First-principles data

Within PBEsol, B-substituted Al0.67Sc0.33N in the layered hexagonal phase, kept flat, with B at 8.33% cation-site occupancy (in-plane cell vectors of the wurtzite phase's (0001) plane scaled by -3% biaxial strain, one special quasi-random Al28Sc16B4N48 cell) (remark: not checked against measurements) is found to have a lattice parameter a of 3.154 Å and a c-axis lattice constant of 4.785 Å.

orthorhombic B4 Os5 Sc2 in No. 55 (c < a < b setting) was studied in r2SCAN, where its lattice parameter a equals 8.511 Å, its b lattice parameter equals 10.105 Å and its c lattice constant equals 3.012 Å.

Within PBEsol, anatase-phase TiO2 with 1 Nd substituted for Ti and 1 H inserted interstitially in a cell of 8 formula units (space group P1, fully optimized lattice, most stable atomic arrangement found, axes referred to ideal anatase with a ≤ b) (remark: not checked against measurements) is found to have a lattice parameter a of 3.750 Å, a b-axis lattice constant of 3.755 Å, a c lattice parameter of 10.362 Å, a volume per formula unit of 36.46 Å³ and a maximum absolute deviation of the lattice angles α, β, γ from 90° of 1.7 °.

wurtzite AlN with Y on 33.3% of the cation sites ((0001) film at -2% biaxial strain, one quasi-random Al32Y16N48 cell) was studied in PBEsol (remark: not checked against measurements), where its lattice parameter a equals 3.283 Å and its c-axis lattice constant equals 5.270 Å.

HfO2:Te (Pca2₁, Te on 6.25% of cation sites) (unstressed, disorder represented by a single Hf30Te2O64 quasirandom cell) was studied in PBEsol (remark: not checked against measurements), where its lattice parameter a equals 5.251 Å, its b lattice parameter equals 5.036 Å and its c-axis lattice constant equals 5.054 Å.

Within r²SCAN+rVV10, rocksalt-structured GaN with substitutional In at a cation fraction of 8.33% (unstressed, disorder represented by a single Ga44In4N48 quasirandom cell) (remark: not checked against measurements) is found to have a lattice parameter a of 4.252 Å.

Within PBEsol, Ba-substituted polar orthorhombic HfO2 with Ba on 3.12% of cation sites and 1.56% of the O sites vacant to compensate it ((111)-oriented film at +1% biaxial strain, single Hf31BaO63 special quasirandom structure) (remark: not checked against measurements) is found to have a lattice parameter a of 5.272 Å, a b lattice parameter of 5.042 Å and a c-axis lattice constant of 5.082 Å.

wurtzite-structure GaN containing 12.5 at.% beryllium and 12.5 at.% hafnium relative to total cations (unstressed, disorder represented by a single Ga36Be6Hf6N48 quasirandom cell) was studied in PBEsol (remark: not checked against measurements), where its lattice parameter a equals 3.199 Å and its c-axis lattice constant equals 5.108 Å.

a (001) superlattice of rutile TiO2 and SnO2 (2 and 1 cation planes in turn, stress-free, space group P21/c, the ideal rutile cell's axes a ≤ b) was studied in PBEsol (remark: not checked against measurements; the rutile cell can't hold a distortion that may lower it), where its lattice parameter a equals 4.659 Å, its b-axis lattice constant equals 4.660 Å, its c lattice parameter equals 3.033 Å, its volume per formula unit equals 32.92 Å³ and its maximum absolute deviation of the lattice angles α, β, γ from 90° equals 0.1 °.

Within r²SCAN+rVV10, the (11-20)-oriented 180° domain wall in Al0.917B0.083N with the wurtzite structure (a-plane (armchair) inversion domain boundary, one random occupation of 240 lattice sites) is found to have an a-axis length of the single-domain crystal of 3.061 Å and a single-domain lattice constant c of 4.908 Å.

In experiments on YRu2Si2 (I4/mmm), a = 4.158, c = 9.546 Å (ThCr2Si2-type body-centered tetragonal, quoted experimental structure). YRu2Si2 in I4/mmm was studied in r2SCAN, where its lattice parameter a equals 4.1651 Å and its c lattice constant equals 9.5392 Å.

When Ta (P42/mnm) is measured, a = 10.194, c = 5.313 Å (β). Within r2SCAN, Ta in P42/mnm is found to have a lattice parameter a of 10.209 Å and a c lattice constant of 5.304 Å.